Simulation summary

With DFT-r2SCAN, we obtain for ZrW2O8 in P213 a bulk modulus B$_{0}$ of 100 GPa. As measured, ZrW2O8 (P213) has a bulk modulus of 75.5 GPa (alpha, cubic, single crystal, 300 K, pulse-echo ultrasound).
With r²SCAN, Reuss's bound, as under hydrostatic pressure, we obtain for orthorhombic BaF$_{4}$Mn in Cmc2$_{1}$ a bulk modulus B$_{0}$ of 54 GPa.
With vdW-DF-cx, we obtain for cubic Cr$_{2}$FeO$_{4}$ in Fd-3m a bulk modulus B$_{0}$ of 191 GPa. In experiments on it, the bulk modulus is 203.3 GPa (chromite, spinel, single crystal, 298 K, adiabatic).
Calculations on hexagonal B$_{4}$Re in P6$_{3}$/mmc with PBE0 yield a bulk modulus B$_{0}$ of 337 GPa.
Calculations on K2Mg(CO3)2 in R-3m with PBE0 yield a bulk modulus B$_{0}$ of 55 GPa. In experiments on it, the bulk modulus is 57 GPa (single crystal, synchrotron single-crystal XRD in a diamond-anvil cell).
With r²SCAN0, we obtain for α-AlC$_{2}$Ti$_{3}$ a bulk modulus B$_{0}$ of 185 GPa. Experiment gives it a bulk modulus of 165 GPa (295 K).
Calculations on bütschliite C$_{2}$CaK$_{2}$O$_{6}$ with PBE0 yield a bulk modulus B$_{0}$ of 45 GPa. In experiments on it, the bulk modulus is 48.8 GPa (single crystal, 298 K, single-crystal synchrotron XRD in helium to 6 GPa).
With DFT-PBE, we obtain for beta-FeB in Pnma a bulk modulus B$_{0}$ of 289 GPa. When FeB (Pnma) is measured, the bulk modulus is 248 GPa (powder, X-ray diffraction in a diamond anvil cell to 24 GPa).
Calculations on hexagonal C$_{2}$GeTi$_{3}$ in P6$_{3}$/mmc with vdW-DF3-opt2 yield a bulk modulus B$_{0}$ of 185 GPa. In experiments on it, the bulk modulus is 169 GPa (sound velocities).
With BLYP, Reuss's bound, as under hydrostatic pressure, we obtain for rhodochrosite (MnCO3) in R-3c, rhombohedral a bulk modulus B$_{0}$ of 86 GPa. Experiment gives it a bulk modulus of 108 GPa (compression equation of state).
Calculations on hexagonal SZn with rev-vdW-DF2 yield a bulk modulus B$_{0}$ of 72 GPa. Measurements on SZn (P63mc) find a bulk modulus of 76 GPa (single crystal).
Calculations on Gd3Ga5O12 in Ia-3d with r²SCAN+D3 yield a bulk modulus B$_{0}$ of 177 GPa. Measurements on it find a bulk modulus of 173.02 GPa (garnet, single crystal, 293 K, Hill average of single-crystal constants, adiabatic, ultrasonic pulse).
With vdW-DF3-opt2, we obtain for perovskite F$_{3}$KNi in Pm-3m a bulk modulus B$_{0}$ of 85 GPa. When F3KNi (Pm-3m) is measured, the bulk modulus is 85.1 GPa (adiabatic).
Calculations on CeRhAs in Pnma with SCAN, Reuss's bound, as under hydrostatic pressure yield a bulk modulus B$_{0}$ of 104 GPa. Experiment gives it a bulk modulus of 70 GPa (250 K, synchrotron powder XRD in a diamond anvil cell to 2.5 GPa).
Calculations on cubic CoS$_{2}$ in Pa-3 with B3LYP yield a bulk modulus B$_{0}$ of 61 GPa. When it is measured, the bulk modulus is 118.3 GPa (cattierite, single crystal, isothermal, linear P-V fit to 3.6 GPa, static compression).
Calculations on Bi2MnTe4 in R-3m with AM05, Reuss's bound, as under hydrostatic pressure yield a bulk modulus B$_{0}$ of 16 GPa.